DFT results

YN [P-6m2] by DFT-PBEsol => energy relative to the rock-salt phase 473.4 meV per atom
L12 MnPd3 [Pm-3m] by DFT-PBEsol => mean atomic volume 14.3 Å^3/atom; vs experimental value: MnPd3 (I4/mmm): volume 14.83 Å³/atom (diffraction)
Ta4WS10, ultrathin sheet by DFT-PBE => density of electronic states g(E) within roughly 0.2 eV on either side of the Fermi level 0.513 states/eV per atom
high quartz (SiO2) by DFT-PBE => energy per atom referenced to the C2 structure -28.29 meV per atom
ordered Hg0.6Zn0.2Cd0.2Se0.2Te0.8 [Cm] by DFT-PBE => mean atomic volume 33.9 Å^3/atom
ReSSe [P-3m1], (0001) biaxial strain, ε = -1% by PBE+D3(BJ) => εzz (z normal to the (0001) plane) 0.982 %
HgZn5S6 [Pm] by DFT (LDA) => ΔEf -0.72 eV per atom
ZnN4H8Br2 [C2/m] by PET-MAD-S 1.6 (machine-learned potential) => ΔEf -0.39 eV per atom
Na3CuI4 [P-43m] by PW91 => lowest Γ-point phonon frequency excluding acoustic modes (imaginary reported as negative) 20.35 cm-1
SnCdSSe [Pm], (001) biaxial strain, ε = +3% by rev-vdW-DF2 => distance from sulfur to the furthest atom in its first coordination sphere 3.274 Å, εzz (z normal to the (001) plane) -1.541 %
delta-Ni2Al3 by DFT-PBE => density of electronic states g(E) within roughly 0.2 eV on either side of the Fermi level 0.267 states/eV per atom
Pb2HfTiO6 [P4/mmm] by rSCAN (remark: doubtful: it includes the strain energy of another functional's geometry) => ΔEf -2.71 eV per atom
Eu4Sc7Ru4 [Fm-3m] by PBE+U => maximum atom-resolved spin moment 6.720 μ_B
ordered Ge0.5Si0.5O2 [Cmmm], +1% uniaxial strain parallel to [010] by rigid-ion Morse (force field) (remark: without LO-TO splitting) => top zone-centre optical mode 994 cm-1
Lu2MnAl [Pbcm] by DFT-PBE => lattice parameter a 5.755 Å, length of lattice vector b 11.13 Å, lattice parameter c 5.362 Å
TaWC2 [R-3m], -0.8% uniaxial strain parallel to [1-100] by DFT-PBEsol => mean atomic volume 10.6 Å^3/atom